DFT (PBEsol) run on hcp lutecium, +3% (0001) biaxial strain finished: room-temperature resistivity = 36 μΩ·cm [experiment: unstrained Lu (hcp, P63/mmc): resistivity 58.2 μΩ cm (298 K)]
DFT (PBEsol) run on δ-hafnium(III) nitride, uniaxial [110] strain of +1.6% finished: room-temperature resistivity = 12 μΩ·cm [experiment: unstrained HfN (cubic, Fm-3m): resistivity 33 μΩ cm (298 K)]
DFT (r2SCAN) run on NiZr2 (space group #140) finished: room-temperature resistivity = 84 μΩ·cm
DFT (r2SCAN) run on body-centered cubic elemental tantalum, +0.5% (001) biaxial strain finished: room-temperature resistivity = 15 μΩ·cm [experiment: unstrained Ta (Im-3m): resistivity 12.3 μΩ cm (293 K)]
DFT (r2SCAN) run on B2 MoTa finished: room-temperature resistivity = 5 μΩ·cm
DFT (PBEsol) run on AlWNbC (space group #186) finished: room-temperature resistivity = 17 μΩ·cm
DFT (PBEsol) run on L12 In3Y finished: room-temperature resistivity = 13 μΩ·cm [experiment: resistivity 8 μΩ cm (single crystal, 295 K, four-wire resistance)]
DFT (r2SCAN) run on Mo2WTa (space group #225) finished: room-temperature resistivity = 5 μΩ·cm
DFT (r2SCAN) run on L12 ZnPt3 (space group #221) finished: room-temperature resistivity = 15 μΩ·cm
DFT (PBEsol) run on Nb2WHfN4 (space group #187) finished: room-temperature resistivity = 41 μΩ·cm
DFT (PBEsol) run on GaCuNi (space group #156), cell parameters taken from NiCuAl finished: room-temperature resistivity = 9 μΩ·cm
DFT (PBEsol) run on Cu (space group Fm-3m), +0.8% biaxial strain in the (001) plane finished: room-temperature resistivity = 2 μΩ·cm [experiment: unstrained Cu (fcc, Fm-3m): resistivity 1.7 μΩ cm (293 K)]
DFT (PBEsol) run on CuSrP (space group #194) (remark: doubtful) finished: room-temperature resistivity = 77 μΩ·cm
DFT (r2SCAN) run on β-tin elemental silicon (space group #141) finished: room-temperature resistivity = 8 μΩ·cm
DFT (r2SCAN) run on anti-CdI2-type ditantalum carbide finished: room-temperature resistivity = 14 μΩ·cm [experiment: resistivity 49 μΩ cm (293 K)]
DFT (r2SCAN) run on hexagonal titanium diboride, +1% (0001) biaxial strain finished: room-temperature resistivity = 7 μΩ·cm [experiment: unstrained TiB2 (C32 hexagonal, P6/mmm): resistivity 9 μΩ cm]
DFT (PBEsol) run on hcp elemental cadmium, +1.5% (10-10) biaxial strain, out-of-plane dimension fixed finished: room-temperature resistivity = 10 μΩ·cm [experiment: unstrained Cd (P63/mmc): resistivity 7.5 μΩ cm (291 K, approximate value)]
DFT (PBEsol) run on δ-titanium(III) nitride, uniaxial [111] strain of +0.8% finished: room-temperature resistivity = 15 μΩ·cm [experiment: unstrained TiN (Fm-3m): resistivity 21.7 μΩ cm (bulk)]
DFT (PBEsol) run on D022 niobium trialuminide, P = 10 GPa (remark: doubtful) finished: room-temperature resistivity = 15 μΩ·cm
DFT (r2SCAN) run on CaF2-type nickel disilicide, [001]–[110] shear strain: +4.5% finished: room-temperature resistivity = 12 μΩ·cm [experiment: unstrained NiSi2 (Fm-3m): resistivity 50 μΩ cm]
DFT (r2SCAN) run on gamma-MoC (space group P-6m2), at 20 GPa finished: room-temperature resistivity = 7 μΩ·cm [experiment: MoC (hexagonal) at ambient pressure: resistivity 50 μΩ cm]
DFT (PBEsol) run on rock-salt tantalum(IV) carbide, P = 16 GPa finished: room-temperature resistivity = 12 μΩ·cm [experiment: TaC (NaCl type, Fm-3m) at ambient pressure: resistivity 30 μΩ cm]
DFT (r2SCAN) run on hexagonal tungsten monocarbide, +2% (0001) biaxial strain finished: room-temperature resistivity = 15 μΩ·cm [experiment: unstrained WC (P-6m2): resistivity 19.2 μΩ cm (printed as conductivity)]
DFT (PBEsol) run on HfScN2 (space group P4/nmm), 2 + 2 superlattice finished: room-temperature resistivity = 11 μΩ·cm
DFT (r2SCAN) run on hexagonal rhenium diboride (space group #194) finished: room-temperature resistivity = 6 μΩ·cm
DFT (r2SCAN) run on In3Lu (space group #221) finished: room-temperature resistivity = 12 μΩ·cm [experiment: resistivity 13.6 μΩ cm (AuCu3 type, single crystal, 300 K, four-probe dc)]
DFT (r2SCAN) run on ruthenium oxide (RuO2) (space group #136), P = 6 GPa finished: room-temperature resistivity = 31 μΩ·cm [experiment: RuO2 (P42/mnm) at ambient pressure: resistivity 50 μΩ cm]
DFT (PBEsol) run on Ta2GeSi3 (space group #99), cell parameters taken from W2GeSi3 finished: room-temperature resistivity = 9 μΩ·cm [experiment: unstrained TaGe0.5Si1.5 (alloy, P6222): resistivity 73 μΩ cm (298 K)]
DFT (PBEsol) run on hexagonal close-packed yttrium, +1.5% (11-20) biaxial strain, out-of-plane dimension fixed finished: room-temperature resistivity = 53 μΩ·cm [experiment: unstrained Y (hcp, P63/mmc): resistivity 59.6 μΩ cm (298 K)]
DFT (r2SCAN) run on NiMoWAl (space group #216) finished: room-temperature resistivity = 26 μΩ·cm
DFT (r2SCAN) run on ZrTaN2 (space group P-6m2) finished: room-temperature resistivity = 28 μΩ·cm
DFT (PBEsol) run on AuIn2 (space group Fm-3m) finished: room-temperature resistivity = 8 μΩ·cm [experiment: resistivity 8 μΩ cm (295 K, quoted from Jan et al.)]